Simulation summary

Formula, Symmetry, System, lab value, Functional, Remark, Calculated bandgap energy [eV]
hafnium titanate, Pmn21, in the HfZrO4 lattice, "HfTiO4 (orthorhombic, Pbcn): optical gap = 3.42 eV (film, as deposited, indirect allowed transition, XPS Hf:Ti 0.48:0.52, optical absorption)", hybrid DFT (HSE06), -, 2.76
GeSi2, P-3m1, (0001) in-plane biaxial strain of -1.5%, -, GW (G₀W₀@LDA), -, 0.79
In2SeS, P2/m, -, -, evGW@r²SCAN, -, 2.41
KSc2NbO6, R3, -, -, hybrid DFT (HSE06), -, 5.06
ω-niobium, P6/mmm, +3% [1-100] uniaxial strain, "unstrained Nb (phase not stated): band gap = 0 eV (a metal, no gap)", rMS-RPBEl, -, 0.00
HfCuAg3Zn, R3m, -, -, HSE03+SOC, -, 0.00
Na2InSbIBr5, P1, -, -, evGW0@PBEsol, -, 2.99
TaAgCu4, F-43m, -, -, hybrid DFT (HSE06), -, 0.00
Sn2PtS4Se2, C2/m, -1% biaxial strain in the (100) plane, -, evGW@r²SCAN, -, 1.62
Fr2WOCl5, I4mm, -, -, optB86b-vdW, -, 0.00
Au3AsS4, Pmn21, -, -, hybrid DFT (HSE06), doubtful: it relaxed to a cell whose proportions differ from the given one's by over 8%, 0.53
Ba2Cu2Cd2S5, C2/m, +2% [001] uniaxial strain, unstrained Ba2Cu2Cd2S5 (C2/m): band gap = 2.21 eV (UV-vis diffuse reflectance), hybrid DFT (HSE06), -, 2.19